DFT results

With HSE06, we obtain for B2 cobalt aluminide an atomic volume of 11.1 A^3/atom.
Calculations on Ti3In2Al (P4/mmm) with rev-vdW-DF2 (remark: doubtful: it includes the strain energy of another functional's geometry) yield a formation energy per atom of -0.24 eV atom⁻¹.
With PBEsol, we obtain for MoSi2-type Ti2Pd (I4/mmm, No. 139) (ε_biax = -1.5% in the (110) plane) a lowest zone-centre optic mode frequency (negative when imaginary) of 155.6 cm-1.
Calculations on LaCo2B2 (I4/mmm, No. 139) (ε_biax = -3% in the (001) plane) with BEEF-vdW (remark: without LO-TO splitting) yield a highest Γ-point phonon frequency of 609 cm-1.
Calculations on Sc2Hf2O7 (C2/m) with r2SCAN yield an atomic volume of 14.5 A^3/atom.
With MACE-MPA-0 (machine-learned potential), we obtain for Ti4Ta4SiGe3 (Amm2, No. 38) a lowest zone-centre optic mode frequency (negative when imaginary) of -51.21 cm-1.
Calculations on LuAuSSe (R-3m) (on the lattice of LuAgSSe) with HSE06 yield a computed lowest direct bandgap of 1.892 eV.
When Ge (Fd-3m) is measured, the volume is 22.64 Å³/atom (298 K, diffraction). With SevenNet-l3i5 (machine-learned potential), we obtain for hexagonal-diamond germanium (P63/mmc, No. 194) an atomic volume of 23.9 A^3/atom.